CoNi3Al2 [P4mm] | MACE-MPA-0 (machine-learned potential) | volume 11.6 Å^3/atom
MoW₆ [C2/m, no. 12] | GFN1-xTB (tight binding) | volume 17.3 Å^3/atom
H5NCl2 [Imm2] | HSE06+D3(BJ) | volume 13.6 Å^3/atom
Cr₅Ir [P4/mmm, no. 123] | MACE-MPA-0 (machine-learned potential) | volume 12.4 Å^3/atom
La₄Ge₂SSe [Imma, no. 74], 46% unlike-species pairs, Imma ordering | r2SCAN | volume 29.4 Å^3/atom
NiAs-type scandium monotelluride [P6₃/mmc, no. 194], [112̄0] axis strained uniaxially by -2.4% | MS2 | volume 25.0 Å^3/atom
FePt₂Co [Pmmm, no. 47] | rVV10 | volume 14.1 Å^3/atom
Li₈Cu [I4/mmm, no. 139], biaxial ε∥ = -1%, (100) plane | r2SCAN (remark: doubtful) | volume 17.5 Å^3/atom
YCoGeSi [Cmcm, no. 63] | r2SCAN | volume 16.7 Å^3/atom
K₂TeBrCl₅ [I4mm, no. 107], [100] axis strained uniaxially by -2.4% | HSE06 | volume 31.1 Å^3/atom
NbWGe₂Si₂ [C2/m, no. 12] | PET-MAD-S 1.6 (machine-learned potential) | volume 14.8 Å^3/atom
CeCoNiSb₂ [P4/nmm, no. 129] | r2SCAN | volume 19.1 Å^3/atom
La₂Ni₄InSi₃ [P4̄m2, no. 115] | PBEsol | volume 16.7 Å^3/atom
C₁₆H₄F₆P₂Se₂ [P1̄, no. 2], under 3 GPa | PET-OMAD-S+D3(BJ) (machine-learned potential) (remark: doubtful: it relaxed to a cell whose proportions differ from the given one's by over 8%) | volume 10.6 Å^3/atom
RbCuC₂ [P4₂/mmc, no. 131] | HSE06 | volume 26.0 Å^3/atom; vs measured: volume = 25.13 Å³/atom (diffraction)
LaRu₂Zn₂C [P4/mmm, no. 123] | optB88-vdW | volume 16.0 Å^3/atom
Zn₂Hg₄SSe₅ [P3m1, no. 156] | r2SCAN | volume 26.7 Å^3/atom
Pt3Se [Cmcm] | r2SCAN | volume 17.1 Å^3/atom
Nb₂Ni₂Zn₃ [C2/m, no. 12], [010] axis strained uniaxially by -1% | PBEsol | volume 13.8 Å^3/atom
Pb₃Hg₂S₃Te₂ [I4̄m2, no. 119] | PET-MAD-S 1.6 (machine-learned potential) | volume 35.6 Å^3/atom
HfWO₅ [Pm, no. 6] | PBEsol | volume 12.7 Å^3/atom
CrTiNbN₃ [P3m1, no. 156], biaxial ε∥ = +2.25%, (101̄0) plane | PBEsol | volume 9.7 Å^3/atom
V5Ga4 [I4/mmm] | PBEsol | volume 13.7 Å^3/atom
Ti2NbMoS8 [Pmm2], +1% uniaxial strain along [100] | rev-vdW-DF2 | volume 18.8 Å^3/atom
indium arsenide [Pa3̄, no. 205] | PBEsol | volume 25.6 Å^3/atom; vs measured: InAs (F-43m): volume = 27.79 Å³/atom (diffraction)
Y₈Se₃ [R3̄m, no. 166] | SevenNet-0 (machine-learned potential) | volume 28.6 Å^3/atom
Cu3In2Bi [Amm2], at 2.5 GPa | PBEsol | volume 18.3 Å^3/atom
SrBi2TiO6 [R3] | HSE06 | volume 15.0 Å^3/atom
Re₂GaC [P6₃/mmc, no. 194], under 5 GPa | PBEsol | volume 12.1 Å^3/atom
Cu₂SnS₂Te [Imm2, no. 44] | optB88-vdW | volume 23.7 Å^3/atom
SrMo₂O₄ [Imma, no. 74] | PBEsol | volume 12.4 Å^3/atom
Rb₂AgBr₇ [I4/mmm, no. 139] | HSE06 | volume 37.5 Å^3/atom